Calculated properties

Within r2SCAN, Li2MnFe2O5 (space group C2) is found to have an atomic volume of 11.2 Å^3/atom. Rb2CaSi4 (space group P21/m) was studied in r2SCAN, where its atomic volume equals 29.9 Å^3/atom. Within r2SCAN+rVV10, rhenium chloride (ReCl4) (space group No. 43) is found to have an atomic volume of 22.7 Å^3/atom. Within r2SCAN+rVV10, LiClO4·H2O (space group No. 5) is found to have an atomic volume of 11.7 Å^3/atom. Within r2SCAN+rVV10, Tl2SnAs2O6 (space group No. 164) is found to have an atomic volume of 16.6 Å^3/atom. iron osmium chloride (FeOsCl8) (space group No. 15) was studied in r2SCAN+U+rVV10, where its atomic volume equals 23.8 Å^3/atom. Within r2SCAN, Zr2VGa3 (space group P63/mmc) is found to have an atomic volume of 17.3 Å^3/atom. Within r2SCAN, Ca3Al2Si3O12 garnet is found to have an atomic volume of 10.4 Å^3/atom. As measured, it has a volume of 10.39 Å³/atom (298 K, diffraction). Li2O2 (space group P-6m2) was studied in r2SCAN, where its atomic volume equals 8.2 Å^3/atom. Experimentally, Li2O2 (P63/mmc) has a volume of 8.47 Å³/atom (diffraction). thallium chloride (TlCl) (space group No. 198) was studied in r2SCAN+rVV10, where its atomic volume equals 29.8 Å^3/atom. Measurements on TlCl (Pm-3m) find a volume of 29.68 Å³/atom (diffraction). sodium manganese nitride (Na2MnN2) (space group No. 82) was studied in r2SCAN+rVV10, where its atomic volume equals 12.8 Å^3/atom. CoO2 (space group P-4m2) was studied in r2SCAN+U+rVV10, where its atomic volume equals 11.7 Å^3/atom. Experiment gives CoO2 (Cm) a volume of 10.12 Å³/atom (diffraction). HgBF4 (space group No. 5) was studied in r2SCAN, where its atomic volume equals 15.2 Å^3/atom. K3OCl (space group R-3) was studied in r2SCAN, where its atomic volume equals 29.3 Å^3/atom. lithium vanadium chromium hydride (LiVCrH6) (space group No. 216) was studied in r2SCAN, where its atomic volume equals 6.0 Å^3/atom. barium copper nickel sulfide (Ba2Cu2NiS4) (space group No. 70) was studied in r2SCAN+rVV10, where its atomic volume equals 21.2 Å^3/atom.